Computed values

Within r²SCAN, Ge4Te3S in R3m is found to have an atomic volume of 26.3 Å³/atom.

C15 ZrCo2 in Fd-3m, #227 was studied in r²SCAN, where its atomic volume equals 14.0 Å³/atom. In experiments on ZrCo2 (Fd-3m), the volume is 13.89 Å³/atom (diffraction).

cubic KDyCu6O8 in Pm-3, #200 was studied in r2SCAN+U, where its atomic volume equals 11.1 Å³/atom.

tetragonal strontium molybdate was studied in r²SCAN, where its atomic volume equals 14.6 Å³/atom. In the lab, SrMoO4 (I41/a) shows a volume of 14.55 Å³/atom (diffraction).

cubic Ga3AlP4 in P-43m, #215 was studied in r²SCAN, where its atomic volume equals 20.3 Å³/atom.

rock-salt LaAs in Fm-3m was studied in r²SCAN, where its atomic volume equals 29.8 Å³/atom. Experimentally, it has a volume of 29.09 Å³/atom (diffraction).

orthorhombic WCoB in Pnma, #62 was studied in r²SCAN, where its atomic volume equals 10.1 Å³/atom. Experimentally, it has a volume of 10.20 Å³/atom (diffraction).

LiSr3TaO6 in R-3c was studied in r²SCAN, where its atomic volume equals 14.1 Å³/atom.

Within r2SCAN+rVV10, hexagonal RePd3 in P-6m2, #187 is found to have an atomic volume of 14.6 Å³/atom.

monoclinic BiScS2 in C2/c, #15 was studied in r2SCAN+rVV10, where its atomic volume equals 24.4 Å³/atom.

Within r²SCAN, LaNi2Ge2 in C2/c is found to have an atomic volume of 17.8 Å³/atom.

Ba6AgO2 in C2/c was studied in HSE06, where its atomic volume equals 47.2 Å³/atom.

orthorhombic WAl4 in Cmmm, #65 was studied in PBEsol, where its atomic volume equals 17.6 Å³/atom.

Ni7Ge in Fm-3m was studied in r²SCAN, where its atomic volume equals 10.8 Å³/atom.

Within r2SCAN+rVV10, cubic LaRhSi in P213, #198 is found to have an atomic volume of 21.6 Å³/atom.

cubic In2Ti2O7 in Fd-3m, #227 was studied in r2SCAN+U, where its atomic volume equals 11.2 Å³/atom.